DFT results

- La3C2N2 (I4/mmm): r2SCAN+rVV10 E_f -0.9 eV per atom
- CrMoO6 (C2): r2SCAN+rVV10 E_f -1.8 eV per atom
- Rb2ZrO3 (Cmcm): DFT (r2SCAN) E_f -2.6 eV per atom
- Ca2GaTaO6 (P21/c): DFT (r2SCAN) E_f -3.0 eV per atom
- MgHfIr2Sb2 (P-4m2): DFT (r2SCAN) E_f -0.7 eV per atom
- orthorhombic Ba2In2O5: r2SCANh E_f -2.3 eV per atom
- BiSCl (P21/m): r2SCAN+rVV10 E_f -0.8 eV per atom; vs experimental value: BiSCl (Pnma): formation enthalpy = -207.5 kJ/mol (powder, 298 K, decomposition pressure measurements)
- SrAlF5 (C2/c): DFT-PBE E_f -3.7 eV per atom
- Rb2GeS3 (C2/m): r2SCAN+rVV10 E_f -1.1 eV per atom
- BaSbO2Cl (Cmcm): DFT (r2SCAN) E_f -2.3 eV per atom
- TiV3MoAs4 (Cm): DFT-PBEsol E_f -0.6 eV per atom
- LaYCu4H (P-6m2): DFT (r2SCAN) E_f -0.2 eV per atom
- TbNi3CuZn (R3m): DFT-PBEsol E_f -0.4 eV per atom
- HfSi2 (Fddd): DFT (r2SCAN) E_f -0.5 eV per atom
- L10 FeNi (P4/mmm): DFT-PBE E_f -0.1 eV per atom
- RbKZrO3 (Cc): r2SCAN+rVV10 E_f -2.7 eV per atom
- spinel Y2CdSe4: DFT (r2SCAN) E_f -1.8 eV per atom
- Pr3Pt2 (R-3): DFT (r2SCAN) E_f -1.0 eV per atom
- Sr2Ca(BO3)2 (C2/m): DFT (r2SCAN) E_f -3.1 eV per atom
- SrZrN2 (R-3m): r2SCAN+rVV10 E_f -1.6 eV per atom
- LiSr2Cu3Se4 (Pmn21): r2SCAN+rVV10 E_f -1.2 eV per atom
- CsInZr2O6 (P-1): DFT (r2SCAN) E_f -2.9 eV per atom
- CsHf3ZrN5 (R3m): r2SCAN+rVV10 E_f -1.7 eV per atom
- CaAl2O(BO3)2 (R32): r2SCAN+rVV10 E_f -3.1 eV per atom
- Zr2Si2AsTe (I4/mmm): DFT (r2SCAN) E_f -0.9 eV per atom
- Ba3SbO (Pm-3m): r2SCAN+rVV10 E_f -1.8 eV per atom
- KTeF5 (P4/nmm): DFT (r2SCAN) E_f -2.6 eV per atom
- Ir2AlB2 (I4/mmm): DFT-PBE E_f -0.4 eV per atom
- PbVO3Cl (P21/c), non-spin-polarized: r2SCAN+rVV10 E_f -2.0 eV per atom
- InAlF6 (R-3): DFT (r2SCAN) E_f -3.3 eV per atom
- L12 ScPd3 (Pm-3m): DFT (r2SCAN) E_f -0.9 eV per atom
- ZrVAs (I4/mmm): DFT (r2SCAN) E_f -1.0 eV per atom